When UFeSi (Pnma) is measured, a = 6.996, b = 4.06, c = 6.856 Å (diffraction, on the paper's own axes). According to PBEsol, UFeSi (space group Pnma, orthorhombic) has a lattice constant a of 7.221 Å, a lattice constant b of 3.835 Å and a lattice constant c of 6.393 Å.

According to HSE06, NiAlGe (space group F-43m) (remark: doubtful: it includes the strain energy of another functional's geometry) has an energy of formation of -0.46 eV/atom.

According to r2SCAN+D3(BJ), an atomically thin sheet of nickel selenide (NiSe) (space group R-3m, rhombohedral) (2 layers) has a mean distance to the nearest neighbour of 2.302 Å, a height between the outermost atoms of 9.220 Å and a mean spacing of the layers of 6.022 Å.

At the PET-OMat-S (machine-learned potential) level, the neutral point defect Va_N (next to 2 Al and 2 Ga) in GaAl₃N₄ (space group P-4m2, tetragonal) (32-atom cell, from the pure elements) shows a defect formation energy of 3.44 eV.